First-principles data

## Cu2Bi2O2SSe (P4mm, no. 99), -2.4% axial strain in the [001] direction
r2SCAN+D3(BJ) results
lattice constant a: 3.900 Å
lattice constant c: 8.529 Å
density: 8.808 g/cm³
mean distance to the nearest neighbour: 2.345 Å
shortest distance from S to its first shell of neighbours: 2.339 Å
longest distance from S to its first shell of neighbours: 2.339 Å

## K2Cd2OSe2 (C2/m, no. 12), -3% (010) biaxial strain
HSE06 results
lattice constant a: 12.77 Å
lattice constant b: 4.304 Å
lattice constant c: 7.384 Å
density: 4.575 g/cm³
mean distance to the nearest neighbour: 2.472 Å
shortest distance from O to its first shell of neighbours: 2.091 Å

## cesium beryllium chloride CsBe2Cl5 (C2, no. 5)
PBEsol results
lattice constant a: 10.34 Å
lattice constant b: 5.323 Å
lattice constant c: 7.374 Å
density: 2.713 g/cm³
mean distance to the nearest neighbour: 2.179 Å
β of the conventional cell: 98.09 °

## HfZrN2O (I4mm, no. 107), +1% axial strain in the [110] direction
r2SCAN results
lattice constant a: 4.018 Å
lattice constant c: 10.89 Å
density: 5.926 g/cm³
mean distance to the nearest neighbour: 2.024 Å
shortest distance from Hf to its first shell of neighbours: 1.935 Å
longest distance from Hf to its first shell of neighbours: 2.143 Å

## In2HfCl2Br4 (C2/m, no. 12)
r2SCAN results
lattice constant a: 12.46 Å
lattice constant b: 7.473 Å
lattice constant c: 7.617 Å
density: 4.691 g/cm³
mean distance to the nearest neighbour: 2.717 Å
β of the conventional cell: 127.1 °

## Ba2SH2 (P-3m1, no. 164), under 1.5 GPa
r2SCAN results
lattice constant a: 4.453 Å
lattice constant c: 7.262 Å
density: 4.111 g/cm³
mean distance to the nearest neighbour: 2.774 Å
shortest distance from Ba to its first shell of neighbours: 2.678 Å
longest distance from Ba to its first shell of neighbours: 2.729 Å

## cesium rubidium sodium selenide CsRbNa2Se2 (P4mm, no. 99)
r2SCAN results
lattice constant a: 4.929 Å
lattice constant c: 8.013 Å
density: 3.602 g/cm³
mean distance to the nearest neighbour: 3.167 Å

## Ti-Mo-Ni compound Ti2MoNi (P4/mmm, no. 123)
r2SCAN results
lattice constant a: 3.112 Å
lattice constant c: 6.020 Å
density: 7.132 g/cm³
mean distance to the nearest neighbour: 2.662 Å

## Hf-Ru-Ni-Al compound HfRuNiAl (F-43m, no. 216)
PBEsol results
lattice constant a: 6.129 Å
density: 10.54 g/cm³
mean distance to the nearest neighbour: 2.654 Å

## La-In-Ag-Zn compound La6InAgZn4 (I4/mmm, no. 139), +1.2% axial strain in the [001] direction
r2SCAN results
lattice constant a: 5.337 Å
lattice constant c: 23.19 Å
density: 6.624 g/cm³
mean distance to the nearest neighbour: 3.268 Å
shortest distance from Ag to its first shell of neighbours: 3.389 Å
longest distance from Ag to its first shell of neighbours: 3.942 Å

## HgZn2Se3 (Cc)
HSE06 results
lattice constant a: 7.162 Å
lattice constant b: 12.44 Å
lattice constant c: 7.152 Å
density: 6.276 g/cm³
mean distance to the nearest neighbour: 2.499 Å
β of the conventional cell: 109.2 °

## AgIn3As2S2 (P-4m2, no. 115), under 3 GPa
HSE06 results
lattice constant a: 4.163 Å
lattice constant c: 11.73 Å
density: 5.444 g/cm³
mean distance to the nearest neighbour: 2.530 Å
shortest distance from In to its first shell of neighbours: 2.492 Å
longest distance from In to its first shell of neighbours: 2.586 Å

## calcium palladium rhodium germanide CaPdRhGe2 (I-4m2, no. 119)
r2SCAN results
lattice constant a: 4.172 Å
lattice constant c: 10.44 Å
density: 7.214 g/cm³
mean distance to the nearest neighbour: 2.623 Å

## thallium lead gallium fluoride TlPbGaF6 (P3, no. 143)
r2SCAN results
lattice constant a: 5.713 Å
lattice constant c: 4.990 Å
density: 7.009 g/cm³
mean distance to the nearest neighbour: 2.050 Å

## CsSrCO3F (P-6m2, no. 187), +0.75% (11-20) biaxial strain
r2SCAN results
lattice constant a: 5.387 Å
lattice constant c: 4.981 Å
density: 3.999 g/cm³
mean distance to the nearest neighbour: 1.887 Å
shortest distance from C to its first shell of neighbours: 1.288 Å
longest distance from C to its first shell of neighbours: 1.290 Å

## Ge3Sn2S3Se2 (R3m, no. 160), under 2 GPa
PBEsol results
lattice constant a: 3.898 Å
lattice constant c: 48.49 Å
density: 5.539 g/cm³
mean distance to the nearest neighbour: 2.698 Å
mean distance from the Ge site to its 6 nearest neighbours: 2.710 Å

## silver copper aluminum oxide AgCuAl2O4 (P-6m2, no. 187), -0.5% (0001) biaxial strain
r2SCAN results
lattice constant a: 2.848 Å
lattice constant c: 11.80 Å
density: 5.796 g/cm³
mean distance to the nearest neighbour: 1.915 Å
shortest distance from O to its first shell of neighbours: 1.865 Å
longest distance from O to its first shell of neighbours: 2.112 Å

## Al4P3Sb (R3m, no. 160), +1.2% axial strain in the [0001] direction
r2SCAN results
lattice constant a: 3.977 Å
lattice constant c: 39.74 Å
density: 2.952 g/cm³
mean distance to the nearest neighbour: 2.412 Å
shortest distance from Sb to its first shell of neighbours: 2.563 Å
longest distance from Sb to its first shell of neighbours: 2.672 Å

## Cs2HgPo2 (C2/m, no. 12), +0.5% axial strain in the [001] direction
PBEsol results
lattice constant a: 16.88 Å
lattice constant b: 5.823 Å
lattice constant c: 5.305 Å
density: 5.737 g/cm³
mean distance to the nearest neighbour: 3.205 Å
shortest distance from Po to its first shell of neighbours: 2.715 Å

## sodium iridium sulfide NaIrS2 (R-3m, no. 166)
HSE06 results
lattice constant a: 3.630 Å
lattice constant c: 18.66 Å
density: 6.536 g/cm³
mean distance to the nearest neighbour: 2.511 Å
mean distance from S to its 3 nearest neighbours: 2.392 Å

## Cs4SiGeS6 (Cm, no. 8), under 4 GPa
HSE06 results
lattice constant a: 12.96 Å
lattice constant b: 6.842 Å
lattice constant c: 9.425 Å
density: 3.908 g/cm³
mean distance to the nearest neighbour: 2.516 Å
shortest distance from Ge to its first shell of neighbours: 2.139 Å

## hafnium tin oxide HfSn2O6 (R-3, no. 148), under 2 GPa
r2SCAN+D3(BJ) results
lattice constant a: 5.547 Å
lattice constant c: 13.11 Å
density: 7.299 g/cm³
mean distance to the nearest neighbour: 2.083 Å
mean distance from the O site to its 3 nearest neighbours: 2.089 Å

## In5P2As3 (C2)
r2SCAN results
lattice constant a: 13.47 Å
lattice constant b: 6.027 Å
lattice constant c: 9.526 Å
density: 5.226 g/cm³
mean distance to the nearest neighbour: 2.586 Å
β of the conventional cell: 135.0 °

## GaB4As3PSb (P1, no. 1)
r2SCAN results
lattice constant a: 5.022 Å
lattice constant b: 6.102 Å
lattice constant c: 6.115 Å
density: 5.213 g/cm³
mean distance to the nearest neighbour: 2.089 Å
shortest distance from B to its first shell of neighbours: 1.987 Å

## Cd3ZnS2Te2 (R3m, no. 160)
HSE06 results
lattice constant a: 4.323 Å
lattice constant c: 42.46 Å
density: 5.232 g/cm³
mean distance to the nearest neighbour: 2.549 Å

## gallium nitride GaN (P42/mnm, no. 136)
r2SCAN results
lattice constant a: 5.477 Å
lattice constant c: 3.189 Å
density: 5.813 g/cm³
mean distance to the nearest neighbour: 1.920 Å
experimental value: GaN (wurtzite, P63mc): density = 6.1 g/cm³ (300 K)

## cesium gold copper arsenide Cs4AuCuAs2 (C2/m, no. 12), under 8 GPa
r2SCAN results
lattice constant a: 7.410 Å
lattice constant b: 10.39 Å
lattice constant c: 5.844 Å
density: 6.954 g/cm³
mean distance to the nearest neighbour: 2.889 Å
shortest distance from Cs to its first shell of neighbours: 3.450 Å

## LiFeF4 (Cmmm), +1.6% uniaxial strain along [100]
HSE06 results
lattice constant a: 6.498 Å
lattice constant b: 6.758 Å
lattice constant c: 3.057 Å
density: 3.434 g/cm³
mean distance to the nearest neighbour: 1.944 Å
shortest distance from Fe to its first shell of neighbours: 1.883 Å

## Mo-Pt compound MoPt2 (Immm, no. 71), -1.6% (100) biaxial strain
r2SCAN results
lattice constant a: 2.798 Å
lattice constant b: 3.892 Å
lattice constant c: 8.172 Å
density: 18.14 g/cm³
mean distance to the nearest neighbour: 2.702 Å
shortest distance from Mo to its first shell of neighbours: 2.746 Å
experimental value: MoPt2 (Immm): a = 2.765, b = 3.938, c = 8.296 Å (diffraction, on the paper's own axes)

## Mg-Cd-Pt-Au compound Mg5CdPt4Au2 (I4/mmm, no. 139)
r2SCAN results
lattice constant a: 4.293 Å
lattice constant c: 21.36 Å
density: 11.88 g/cm³
mean distance to the nearest neighbour: 2.749 Å
shortest distance from Pt to its first shell of neighbours: 2.708 Å
longest distance from Pt to its first shell of neighbours: 3.035 Å

## half-Heusler ScRhTe
r2SCAN results
lattice constant a: 6.282 Å
density: 7.379 g/cm³
mean distance to the nearest neighbour: 2.720 Å

## CN2OS2 (P212121, no. 19)
r2SCAN+D3(BJ) results
remark: doubtful
lattice constant a: 4.258 Å